Within DD-RSH-CAM with spin-orbit coupling, As₂Te₂S [R3̄m] is found to have a computed E_gap of 0.7 eV. TiNb₂As₂Te₂ [P3̄m1] was studied in r2SCAN+rVV10, where its ΔH_f equals -0.8 eV atom⁻¹. Ba₃Ag [Pnma] was studied in r²SCAN, where its average volume per atom equals 50 Å3/atom. Within r²SCAN, NaRuO2 [C2/m] is found to have an average volume per atom of 11 Å3/atom. Measurements on NaRuO2 (R-3m) find a volume of 10.84 Å³/atom (diffraction). BaNb₃O₈ [Amm2] was studied in r²SCAN (remark: the magnetic order is undecided), where its largest atomic magnetic moment equals 0.12 μ_B, its net magnetization equals 0.04 T, its magnitude of the spin polarization at the Fermi level equals 27 % and its min(E_non-FM) − E_FM equals 2 meV per magnetic atom. Within Boltzmann equation in r2SCAN+U, delafossite CuAlO₂ [R3̄m] (temperature: 300) is found to have a mean phonon Γ/ω at 300 K (r2SCAN+U BTE) of 1.90 % and a κ_C/(κ_P + κ_C) at T = 300 K (r2SCAN+U phonon BTE) of 0.00 %. the (ClO₂)PF₆ (201̄) surface [C2/c] was studied in r2SCAN+rVV10 (remark: perhaps lowered by a distortion), where its surface energy per unit area equals 0.3 J/m2. Within AMSET without the carriers' screening of phonons (r2SCAN's bands fitted to HSE06's, with spin-orbit coupling), GeAsTe [Pnna] (temperature: 600, bands: hse06, carriers: electrons, doping: 19) is found to have an AMSET thermopower at n = 10¹⁹ cm⁻³ and T = 600 K of -286 μV K⁻¹, a peak n-type thermoelectric power factor S²σ at 600 K from AMSET of 10.0 μW/(cm K²), a (S²σ)_max along the best-performing axis (n-type, T = 600 K, AMSET) of 14.8 μW/(cm K²), an AMSET peak σS² along the most favourable axis divided by σS² along the least favourable axis at equal n-type doping and 600 K of 4.1 and a maximum figure of merit zT under electron doping at 600 K using an assumed lattice thermal conductivity of 0.48. Within r²SCAN, CoOs2P6 [P-1] is found to have a computed E_gap of 0.7 eV. ordered LuI₀.₅Br₂.₅ [F222] was studied in DD-r2SCANH with spin-orbit coupling, where its excess of the smallest direct bandgap over the fundamental bandgap at the DD-r2SCANH level equals 0.00 eV. BeMoO₄ [F4̄3m] was studied in GGA-PBEsol, where its mass per unit volume equals 2.37 g/cm^3 and its energy above the convex hull of competing phases equals 7 meV atom⁻¹. Within r2SCAN+U, NaFePtO₄ [P2/m] (temperature: 300) is found to have a relative weight of four-phonon processes in the scattering of heat-conducting phonons at 300 K (r2SCAN+U Boltzmann transport) of 9.4 % and a r2SCAN+U BTE phonon MFP at 50% thermal conductivity accumulation at 300 K of 37.9 nm. The (111) surface of Pt7Ga [Fm-3m] was studied in r²SCAN, where its surface energy per unit area equals 1.6 J/m2. Within the Bethe-Salpeter equation (on r2SCAN's bands, from HSE06's gap), GeBr₂Cl₂ [F4̄3m] (gap: HSE06) is found to have an energy of the lowest optically active exciton (with E_g from HSE06) of 2.67 eV. Au₃HfTa₃O₁₁ [R3̄c] was studied in r²SCAN, where its ΔH_f equals -2.4 eV atom⁻¹. Within r2SCAN+rVV10, the half-Heusler LiMgSb (110) surface is found to have an IP of 4.6 eV. Lu₄C₃ [I4̄3d] was studied in HSE, where its computed E_gap equals 1.1 eV. Cs₂Pb₂O₃ [Pnna] was studied in HSE, where its computed min. direct gap equals 2.30 eV, its bandgap calculated with spin–orbit coupling (SOC) equals 1.83 eV, its mass per unit volume equals 6.24 g/cm^3 and its energy above the convex hull of competing phases equals -52 meV atom⁻¹. La2BiO2 [I4/mmm] was studied in r²SCAN, where its average volume per atom equals 24 Å3/atom. Within r²SCAN, Ga4OSe4 [Cm] is found to have a ΔH_f of -0.9 eV atom⁻¹. LuZnPO [R3̄m] (temperature: 300) was studied in r2SCAN+rVV10, where its c-axis lattice thermal conductivity at 300 K from the Boltzmann transport equation with r2SCAN equals 4.53 W m⁻¹ K⁻¹. Within optB86b-vdW, TaSe₂ [R3̄m] is found to have a ΔH_f of -0.8 eV atom⁻¹. Within rev-vdW-DF2, PdP₂ [Cmce] is found to have an average volume per atom of 17 Å3/atom. CuPdAl₂O₄ [R3̄m] was studied in r²SCAN, where its spectral bandwidth of optical hyperbolicity equals 0.59 eV, its chroma √(a*² + b*²) equals 4, its lightness in CIE L*a*b* colour space equals 47, its redness (a*) equals -4, its b* equals 0.0 and its minimum ħω_p over polarizations equals 0.03 eV.